{"compound": "ErTaO₂S₂", "space_group": "R3̄m, #166", "method": "DFT-PBEsol", "calculated band gap [eV]": 0.00}
{"compound": "MnFePt₂", "space_group": "I4̄m2, #119", "method": "r2SCAN+rVV10", "calculated band gap [eV]": 0.00}
{"compound": "Ruddlesden-Popper Sr₂HfO₄", "system": "(100)-plane biaxial strain: -0.8%", "method": "HSE06@PBE", "calculated band gap [eV]": 5.43}
{"compound": "InSbAlAs₃", "space_group": "Imm2, #44", "system": "in the InGaAlAs₃ lattice", "method": "DFT-HSE06", "calculated band gap [eV]": 0.00}
{"compound": "zirconium monosilicide", "space_group": "Fm3̄m, #225", "experimental value": "ZrSi (phase not stated): band gap 0 eV (metallic, no gap)", "method": "LDA+SOC", "calculated band gap [eV]": 0.00}
{"compound": "Sc₂H₃P₃O₉", "space_group": "P6₃/m, #176", "method": "DFT-HSE06", "calculated band gap [eV]": 6.67}
{"compound": "boron nitride", "space_group": "F4̄3m, #216", "experimental value": "band gap 6.0 eV (cubic)", "method": "r2SCAN+D4", "calculated band gap [eV]": 4.98}
{"compound": "ReMoO₆", "space_group": "P4/nmm, #129", "method": "rSCAN", "calculated band gap [eV]": 0.00}
{"compound": "AgCu₂Sn", "space_group": "R3m, #160", "system": "P = 8 GPa", "method": "DFT-PBEsol", "calculated band gap [eV]": 0.00}
{"compound": "Bi₂STe₂", "space_group": "Cm, #8", "experimental value": "Bi2STe2 (R-3m): band gap 0.22 eV (polycrystal, from the Seebeck coefficient against temperature)", "method": "HSE06@PBE", "calculated band gap [eV]": 0.50}
{"compound": "ScInS₃", "system": "2D sheet, in the ScInSe₃ lattice", "method": "DFT-HSE06", "calculated band gap [eV]": 1.81}
{"compound": "In₄Te₂SeS", "system": "2D sheet, uniaxial strain of -1.5% parallel to the shortest primitive vector", "method": "r2SCAN+rVV10", "calculated band gap [eV]": 1.29}
{"compound": "beta-germanium nitride", "method": "PBE+D3(BJ)", "calculated band gap [eV]": 1.90}
{"compound": "ZnHgTe2", "space_group": "P-4m2", "system": "+1.5% biaxial strain in the (001) plane", "method": "DFT-PBE", "remark": "doubtful: the gap is so narrow that the bands may be crossed or inverted", "calculated band gap [eV]": 0.14}
{"compound": "Pd₃Sn", "space_group": "P6̄m2, #187", "system": "(0001)-plane biaxial strain: -1.2%", "method": "DFT-PBE", "calculated band gap [eV]": 0.00}
{"compound": "TaWS₄", "system": "2D sheet, +1.2% in-plane biaxial strain", "method": "DFT-PBE", "calculated band gap [eV]": 0.00}
{"compound": "Ta₆VC₇", "space_group": "Immm, #71", "method": "DFT (LDA)", "calculated band gap [eV]": 0.00}
{"compound": "LuOBiS₂", "space_group": "P4/nmm, #129", "method": "PBE+D3(BJ)-ATM", "remark": "doubtful: the k-points may have missed a band edge, or a crossing of bands", "calculated band gap [eV]": 0.86}
{"compound": "antifluorite Mg2Ge", "space_group": "Fm-3m", "system": "at 3 GPa", "experimental value": "Mg2Ge (Fm-3m) at ambient pressure: band gap 0.57 eV (0 K, indirect)", "method": "DFT-HSE06", "calculated band gap [eV]": 0.49}
{"compound": "VSSe", "system": "2D sheet", "method": "DFT-HSE06", "calculated band gap [eV]": 0.97}
{"compound": "RbKBrI", "space_group": "P4/mmm, #123", "method": "revPBE+D3", "calculated band gap [eV]": 4.15}
{"compound": "SnGeSi₂O₈", "space_group": "Cmm2, #35", "system": "-2% axial strain in the [100] direction", "method": "revTPSS", "calculated band gap [eV]": 2.38}
{"compound": "bismuth selenobromide", "space_group": "Pnma, #62", "system": "-1.6% axial strain in the [100] direction", "experimental value": "unstrained BiSeBr (Pnma): optical gap 1.54 eV (light polarised E perpendicular to c)", "method": "DFT (LDA)", "calculated band gap [eV]": 1.37}
{"compound": "rubidium cadmium bromide", "space_group": "P6₃/mmc, #194", "method": "PBE0", "calculated band gap [eV]": 4.49}
{"compound": "Ni₅AuZn₆", "space_group": "Pmmm, #47", "system": "+1% axial strain in the [100] direction", "method": "DFT-PBEsol", "calculated band gap [eV]": 0.00}
{"compound": "Ga₃O₄", "space_group": "Fd3̄m, #227", "system": "+1.6% axial strain in the [001] direction", "method": "DFT-PBE", "calculated band gap [eV]": 0.00}
{"compound": "cubic perovskite barium titanate", "experimental value": "band gap 3.41 eV (thermal gap from high-temperature equilibrium conductivity (above 600 C), conductivity minimum vs PO2)", "method": "DFT-HSE06", "calculated band gap [eV]": 3.18}
{"compound": "MgZn₅S₆", "space_group": "R3, #146", "method": "HSE06@PBE", "calculated band gap [eV]": 3.56}
{"compound": "ZrTiN₂", "space_group": "R3̄m, #166", "method": "WC", "calculated band gap [eV]": 0.00}
{"compound": "HfSeTe", "system": "2D sheet, -1% in-plane biaxial strain", "method": "DFT-PBEsol", "calculated band gap [eV]": 0.00}
{"compound": "alumina", "space_group": "R3m, #160", "system": "+2.4% axial strain in the [0001] direction", "experimental value": "unstrained Al2O3 (phase not stated): band gap 8.8 eV", "method": "GW (G0W0@PBEsol)", "calculated band gap [eV]": 6.60}
{"compound": "zinc telluride", "space_group": "P6₂22, #180", "experimental value": "ZnTe (F-43m): band gap 2.26 eV (298 K)", "method": "DFT-PBEsol", "calculated band gap [eV]": 0.21}